First-principles data

## VW2N3 (R32)
HSE06 results
atomic volume: 9 Å3/atom

## β-SiC, biaxial ε_∥ = +1.5%, (110) plane
r2SCAN results
ρ: 3.139 g/cm3
average nearest-neighbor distance: 1.895 Å
minimum first-shell distance around Si: 1.895 Å
longest Si–X distance (X = first-shell neighbor): 1.911 Å
relative change in the (110) interplanar spacing: -0.375 %
lab value: unstrained SiC (β (3C), F-43m): density 3.21 g/cm³ (293 K)

## tetragonal Sn2CdCaP4 (No. 82)
r2SCAN+D3(BJ)-ATM results
remark: doubtful
mean high-frequency relative permittivity: 8.951
orientationally averaged refractive index in the long-wavelength limit: 2.992

## tetragonal RhFeSrP2 (No. 119)
r2SCAN results
atomic volume: 18 Å3/atom

## tetragonal IrLiK2Cl6 (No. 87)
HSE06 results
remark: without LO-TO splitting
maximum zone-center phonon frequency (no LO-TO splitting): 333 cm-1

## tetragonal CuTi4 (No. 87)
r2SCAN+rVV10 results
atomic volume: 16 Å3/atom

## ScIn3GaN5 (R3m), -2.25% biaxial strain in the (0001) plane
mTASK results
calculated smallest valence-to-conduction band gap at the same k-point: 1.260 eV

## orthorhombic SnPbMg2S4 (No. 25)
MACE-MPA-0 (machine-learned potential) results
lowest optical phonon frequency at Γ (imaginary shown as negative): -71.29 cm-1

## orthorhombic perovskite ScLaO3, [010] axis strained uniaxially by +2.4%
r2SCAN results
atomic volume: 13 Å3/atom
lab value: unstrained ScLaO3 (Pnma): volume 13.31 Å³/atom (diffraction)

## KIF6 (R-3)
PET-MAD-S 1.6 (machine-learned potential) results
elastic stiffness constant C44: 6.90 GPa
ν (Hill average): 0.258
longitudinal acoustic velocity (polycrystalline average): 3.038 km/s
shear sound speed (polycrystalline): 1.734 km/s
Debye temperature from elastic constants: 231.0 K

## trigonal Al3CoIr2 (No. 164)
rSCAN results
E_f: -0.9 eV per atom

## GaAlBP3 (P3m1)
LDA results
lowest optical phonon frequency at Γ (imaginary shown as negative): 80.36 cm-1

## triclinic VCsOBr3Cl (No. 1)
mBEEF results
mixing enthalpy with respect to C2 CsVOCl4 and C2 CsVOBr4: -0.751 meV atom⁻¹

## AlN (R3m), at 5 GPa
GAM results
atomic volume: 10 Å3/atom
lab value: AlN (P63mc) at ambient pressure: volume 10.43 Å³/atom (diffraction)

## Mg2STe (R-3m)
PBEsol results
lowest optical phonon frequency at Γ (imaginary shown as negative): 66.07 cm-1

## CdLuAlSe3Te (P1)
PBEsol results
m_e*: 0.21 m_e